Simulation summary

A 2D form of 4H-tin disulfide (1 layer) was studied in PBEsol+D3(BJ), where its calculated E_gap equals 1.45 eV. When bulk SnS2 (4-layer polytype, P63mc) is measured, the band gap is 2.22 eV (optical absorption). Within PBE, alpha-quartz GeO2 in P3121 is found to have a calculated E_gap of 3.24 eV. In the lab, it shows a band gap of 6.6 eV (hexagonal, quartz type). The (11-20) facet of Bh CoPt in P-6m2 (8.0 Å film) was studied in PBEsol, where its calculated E_gap equals 0.00 eV. As measured, bulk CoPt (P4/mmm) has a band gap of 0 eV (metallic, no gap). Within PBEsol0, TaVO5 in P1 is found to have a calculated E_gap of 3.89 eV. Al2NP in Pmc21 was studied in HSE06, where its calculated E_gap equals 1.37 eV. Within PBEsol, the (100) facet of tetragonal strontium hafnate (8.6 Å film) (remark: doubtful) is found to have a calculated E_gap of 3.68 eV. In the lab, bulk SrHfO3 (cubic perovskite, Pm-3m) shows a band gap of 6.1 eV. Within PBE0@PBE, the (110) facet of Al3PN2 in Cmc21 (5.0 Å film) is found to have a calculated E_gap of 3.53 eV. ordered Mg0.75Zn0.25O in Cmmm was studied in HSE06@PBE, where its calculated E_gap equals 5.00 eV. TiVO4 in P-421m was studied in WC, where its calculated E_gap equals 0.00 eV. Within MS2, a 2D form of β-gallium selenide (1 layer) is found to have a calculated E_gap of 2.49 eV. In the lab, GaSe (P63/mmc) shows a band gap of 3.5 eV (film, doped, 1 layer, 77 K, scanning tunnelling spectroscopy). Within HSE06@PBE, ordered In0.5Ga0.25Al0.25P0.75As0.25 in Cm is found to have a calculated E_gap of 0.92 eV. Within LDA, a sheet of GeSb2Se2Te2 in R3m (1 layer) is found to have a calculated E_gap of 0.53 eV.